{"formula": "Ca2CrO3Br", "sg": "P4/nmm", "xc": "HSE06+D3(BJ)", "remark": "not the ground state; doubtful", "reciprocal of the direction-averaged inverse hole effective mass [m_0]": 5.135}
{"formula": "C4H5BrClN3", "sg": "No. 2", "case": "at 1.5 GPa", "xc": "rVV10", "remark": "doubtful", "electron effective mass m* [m_0]": 4.21}
{"formula": "Rb2SrCdSb2", "sg": "No. 115", "xc": "DD-PBE0", "calculated lowest direct band-gap energy E_dir [eV]": 1.225}
{"formula": "V2Nb2CN", "sg": "P3m1", "xc": "PBEsol", "volume per atom [Å³ per atom]": 12.1}
{"formula": "monoclinic Cu2SiS3", "sg": "No. 9", "xc": "r2SCAN", "calculated energy gap [eV]": 1.61, "measured": "band gap 2.56 eV (powder)"}
{"formula": "Ga3PAs2", "sg": "No. 119", "xc": "PET-OMAD-S (machine-learned potential)", "lowest zone-center optical phonon frequency (negative if imaginary) [cm-1]": 66.42}
{"formula": "B7NP6", "sg": "No. 119", "xc": "r2SCAN", "volume per atom [Å³ per atom]": 10.8}
{"formula": "W2Mo3Ni", "sg": "No. 47", "xc": "PBEsol", "formation energy per atom [eV/atom]": 0.32}
{"formula": "XeF4", "sg": "No. 87", "xc": "HSE06+D3", "calculated lowest direct band-gap energy E_dir [eV]": 5.379}
{"formula": "Fe2AgGa3", "sg": "No. 123", "xc": "optPBE-vdW", "DOS within ~0.2 eV of E_F [states/eV per atom]": 0.867, "spin polarization around the Fermi energy [%]": -58.06, "max. atomic spin moment m_s [Bohr magnetons]": 0.462}
{"formula": "ZnHfN2", "sg": "No. 156", "xc": "PET-OMAD-S+D3(BJ) (machine-learned potential)", "bulk modulus K [GPa]": 207}
{"formula": "ScTaAu8", "sg": "No. 83", "xc": "r2SCAN", "formation energy per atom [eV/atom]": -0.31}